Simulation summary

Compound & Space group & System & Functional & Remark & Result & expt. \\
\hline
Sr2HgUO6 & R-3m, rhombohedral & temperature: 300 & r²SCAN & - & Λ_50 at 300 K (phonon BTE, r2SCAN) 43.7 nm & - \\
Sr2Mg2AgP3 & P63/mmc, hexagonal & - & r²SCAN & - & ρ 3.78 g/cm3; E_hull (compound itself excluded from the hull) 3 meV/atom; crystal binding energy relative to isolated atoms 3.56 eV atom⁻¹ & - \\
Zr2N2Se & P63/mmc, hexagonal & - & HSE & - & theoretical minimum direct band gap 2.51 eV & - \\
scandium tantalate & I-4m2, tetragonal & temperature: 300 & Boltzmann equation in r2SCAN & - & r2SCAN BTE lattice thermal conductivity at 300 K, averaged over x, y and z 12.51 W m⁻¹ K⁻¹ & - \\
KGeClF2 & P21/m, monoclinic & - & GGA-PBE & - & magnetic moment 0.0 μB/atom & - \\
CaYTe2 & P4/mmm, tetragonal & - & GGA-PBEsol & - & ρ(300 K) 27 uOhm cm & - \\
Li2GeS3 & Cmc21 & - & r²SCAN & - & ρ 2.50 g/cm3; E_hull (compound itself excluded from the hull) 24 meV/atom; crystal binding energy relative to isolated atoms 3.65 eV atom⁻¹ & - \\
ZrReRuAl & F-43m, cubic & - & r2SCAN+rVV10 & the magnetic order is undecided & magnetic moment 0.0 μB/atom & - \\
InGaSeS & P-3m1, trigonal & - & r2SCAN with independent particles and rev-vdW-DF2's gap, where absorption reaches 1 per μm & - & photon energy at which the absorption coefficient reaches 1 μm⁻¹ 1.16 eV & - \\
ZnBeSe2 & Pmc21 & - & HSE & - & theoretical VBM–CBM gap 3.4 eV & - \\
titanium oxyfluoride & I4cm, tetragonal & - & HSE & - & theoretical VBM–CBM gap 5.0 eV & TiOF2 (cubic, Pm-3m): band gap 2.97 eV (powder, UV-Vis diffuse reflectance) \\
Pd3In & P63/mmc & - & r²SCAN & - & ρ 11.25 g/cm3; E_hull (compound itself excluded from the hull) 26 meV/atom; crystal binding energy relative to isolated atoms 4.15 eV atom⁻¹; DOS at the Fermi level 0.46 per eV per atom & - \\
NaLiGa2S4 & I-4, tetragonal & - & r²SCAN & - & ρ 2.86 g/cm3; E_hull (compound itself excluded from the hull) 20 meV/atom; crystal binding energy relative to isolated atoms 3.66 eV atom⁻¹ & - \\
RbAl3P6O20 & C2221 & - & r²SCAN & - & magnetic moment 0.0 μB/atom & - \\
Li2AgGe2 & I41/amd, tetragonal & - & r²SCAN & - & theoretical VBM–CBM gap 0.0 eV & - \\
Hf3GeO8 & I-42m, tetragonal & - & r²SCAN & - & maximum electromechanical coupling coefficient k_t² 8.9 %; maximum longitudinal piezoelectric strain coefficient 64.9 pC/N; maximum longitudinal piezoelectric stress coefficient 2.35 C/m2; largest transverse piezoelectric stress coefficient e31,f of a film clamped in plane 6.23 C/m2; maximum piezoelectric voltage constant g_33 149.0 mV m/N; maximum piezoelectric energy-harvesting FOM (e31,f)²/(ε_0ε_r) 105.2 GPa & - \\